Computed values

Formula & Space group & Case & Theory & Remark & max. atomic spin moment ms [μ_B] & experiment \\
\hline
BaAl2S4 & P4/nbm & neutral Al interstitial, 28-atom cell & HSE06 & doubtful: two programs disagree under PBEsol & 0.418 & - \\
CdF6NiRb2 & No. 225 & - & PBEsol & not the ground state & 1.664 & - \\
CrITe2 & No. 12 & - & r²SCAN+D3(BJ) & - & 3.290 & - \\
CoPt7 & No. 225 & point defect Cu_Co, 1 in 4 & r2SCAN & - & 2.382 & - \\
AgIn2MnSe4 & No. 121 & - & HSE06 & - & 4.448 & - \\
BaHOI & Pnma & Y substituting for Ba, 1 in 8 & r2SCAN & doubtful: differences from other cells or methods may come from unequal k-meshes, smearings or other settings & 0.220 & - \\
Ba2LaO6Ru & No. 2 & - & r²SCAN+D3(BJ) & not the ground state & 1.820 & ordered moment = 1.96 μB (powder, for Ru, neutron diffraction) \\
MgNi4O8 & R-3m & - & r2SCAN & - & 1.677 & - \\
CrLaSe3(010) surface & No. 62 & 3.9 Å film & SOGGA & - & 2.744 & - \\
Rb2AgVSe4 & Fddd & (100) surface, 4.4 Å film & r2SCAN & - & 2.426 & - \\
Cu2O4SnZn & No. 12 & neutral point defect v_Zn, 32-atom cell & r2SCAN & - & 0.236 & - \\
F8Fe2Hf & No. 121 & - & PBEsol+U & - & 3.761 & - \\
Ruddlesden-Popper Ba2ZrO4 & I4/mmm & C substituting for O (next to 2 Zr), 1 in 20 & MGGAC & doubtful: differences from other cells or methods may come from unequal k-meshes, smearings or other settings & 0.726 & - \\
CuF6Pt(10-10) surface & No. 148 & 7.2 Å film & r2SCAN & - & 0.969 & - \\
Sb4Te3 & No. 166 & point defect Nb_Sb (6-fold site), 1 in 28 & HSE06 & - & 1.958 & - \\
Al2FeLiO6(010) surface & No. 12 & 4.2 Å film & HSE06 & not the ground state & 3.011 & - \\